Simulation summary

compound & space group & case & observed & functional & result \\
\hline
fct PtFe & - & - & net moment 1.7 μB/atom & DFT (PBE) & total magnetic moment per atom 1.65 Bohr magnetons per atom \\
ordered Cd$_{1.5}$Hg$_{1.5}$P$_{2}$ & P$\bar{4}$2m, no. 111 & - & - & DFT (r2SCAN) & theoretical bandgap energy 0.00 eV \\
Cs$_{3}$NbO$_{8}$ & I$\bar{4}$2m, no. 121 & - & - & SevenNet-l3i5 (machine-learned potential) & ΔH$_{f}$ -1.35 eV per atom \\
Gd$_{2}$Ni$_{14}$Sn$_{3}$ & R3m, no. 160 & - & - & PBE+U & ΔH$_{f}$ -0.26 eV per atom \\
MgCdZnO$_{3}$ & P$\bar{3}$m1, no. 164 & - & - & hybrid DFT (HSE06) & theoretical minimum direct band gap 2.587 eV \\
HfZr2TiO8 & I-42m & -3% biaxial strain in the (110) plane & - & DFT (r2SCAN) & cell volume per atom 10.7 Å³/atom \\
NbWS$_{2}$Se$_{2}$ & - & atomically thin sheet, biaxially strained in plane by +1.5% & - & DFT (PBE) & mean density of states in a window of roughly ±0.2 eV centred on E$_{F}$ 0.488 states/eV per atom; strain energy per atom 5.348 meV per atom; mean in-plane stress (σ$_{xx}$ + σ$_{yy}$)/2 (negative in compression) 1.983 N/m \\
beta-Zr$_{2}$N$_{2}$S & - & [1$\bar{1}$00]–[11$\bar{2}$0] shear strain: +1.5% & - & DFT-LDA & reciprocal of the direction-averaged inverse hole effective mass 0.450 m0; strain energy per atom 0.669 meV per atom; stress in shear 1.007 GPa \\